YZr3MoTc7 in P3m1
functional: DFT-r2SCAN
volume: 17.5 Å³ per atom

Bi4GeO7Te in Pmc2_1
functional: DFT-r2SCAN
volume: 17.0 Å³ per atom

Ba3MgTe2S3 in P6_3/m
functional: r2SCAN+rVV10
volume: 30.8 Å³ per atom

ScMgNiGa2Al10 in P4mm
functional: DFT-r2SCAN
volume: 16.3 Å³ per atom

SrZnBiH in P3m1
functional: DFT-HSE06
volume: 22.6 Å³ per atom

Cs3In5F12 in P-4m2, no spin
functional: r2SCAN+rVV10
volume: 19.9 Å³ per atom

KSb2O4 in Fd-3m
functional: r2SCAN+rVV10
volume: 17.1 Å³ per atom

Zn4Sb2Te3 in P2_12_12
functional: r2SCAN+rVV10
volume: 29.6 Å³ per atom

TlPS4 in I-4
functional: r2SCAN+rVV10
volume: 24.7 Å³ per atom

Sc3Pd7Au2 in P4/mmm
functional: r2SCAN+rVV10
volume: 15.8 Å³ per atom

LiBO2 (lithium metaborate) in Pnma
functional: DFT-r2SCAN
volume: 9.6 Å³ per atom
observed: LiBO2 (P21/c): volume 9.26 Å³/atom (diffraction)

CuGaGe2Te6 in C222
functional: DFT-HSE06
volume: 31.0 Å³ per atom

Li2CaNb4O8 in P-62m
functional: DFT-HSE06
volume: 11.0 Å³ per atom

Li3Hf2TaIr2PtGa2Si in Cm
functional: DFT-r2SCAN
volume: 14.8 Å³ per atom

Cs2RbAg2GaS4 in P2_1/c
functional: r2SCAN+rVV10
volume: 31.4 Å³ per atom

TlCu3In6SiTe13 in P1
functional: r2SCAN+rVV10
volume: 33.2 Å³ per atom

BiNb3S6 in P6_322
functional: DFT-r2SCAN
volume: 20.9 Å³ per atom

TbScB4 in P6/mmm
functional: DFT-r2SCAN
volume: 11.1 Å³ per atom

Li2Y2MgHfZr3N8 in Cm
functional: DFT-r2SCAN
volume: 11.9 Å³ per atom

YSb3S6 in Pmn2_1
functional: DFT-r2SCAN
volume: 25.0 Å³ per atom

ScIr2Al in Fm-3m
functional: DFT-PBEsol
volume: 14.7 Å³ per atom

SmRhS3 in Pnma
functional: HSE06+D3
volume: 17.6 Å³ per atom

PbCu2GeS4 in P3121
functional: DFT-HSE06
volume: 21.1 Å³ per atom

KErO2 in R-3m
functional: DFT-r2SCAN
volume: 15.5 Å³ per atom
observed: volume 15.78 Å³/atom (diffraction)